Crystal, Space group, Case, Method, Atomic volume [A^3/atom], lab value
Na3PO3S, R3c, -, r2SCAN, 15.3, -
magnesium scandium sulfide (MgSc2S4), P-3m1, -, r2SCAN, 22.3, MgSc2S4 (Fd-3m): volume = 21.43 Å³/atom (diffraction)
Ti2CaN3, P-3m1, -, r2SCAN, 10.8, -
Li2BaSnSe4, I-42m, -, r2SCAN+rVV10, 26.8, -
NdNaS2, R-3m, -, r2SCAN, 24.5, -
NbCs2O3F, Amm2, -, r2SCAN+rVV10, 18.3, -
IrNaS2, P-3m1, -, r2SCAN, 17.9, -
Nb2GeB2, R-3m, -, r2SCAN, 12.5, -
K4HgAs2, R-3m, -, r2SCAN+rVV10, 37.2, volume = 37.93 Å³/atom (diffraction)
Na3H3Se2S, P21/m, -, r2SCAN+rVV10, 18.1, -
Ag2CsPS4, C2, -, r2SCAN+rVV10, 24.8, -
Ni3InSnS2, R-3m, -, r2SCAN, 16.0, -
MoAsTeSe, P-3m1, -, r2SCAN+D4, 23.8, -
Sn2PbCl6, Pnma, -, r2SCAN+rVV10, 25.9, -
Ca3Na13C2P2, P4/mmm, -, r2SCAN, 32.8, -
NbCdCsTe4, I-4, -, r2SCAN, 40.8, -
HgSiSe3, C2221, -, r2SCAN+rVV10, 26.9, -
InBiSe3, R-3m, spin-paired calculation, HSE06+D3, 25.7, -
Ga2PSCl, P3m1, -, r2SCAN+D4, 22.2, -
Be3CrO6, P31m, -, r2SCAN, 9.4, -
rhodium orthovanadate (RhVO4), Cc, -, r2SCAN, 10.3, -
ZrMg2, P-3m1, -, r2SCAN, 22.4, -
Yb2Ga, Pnma, -, r2SCAN, 25.9, -
NaAgY2S4, Imma, -, r2SCAN, 22.0, -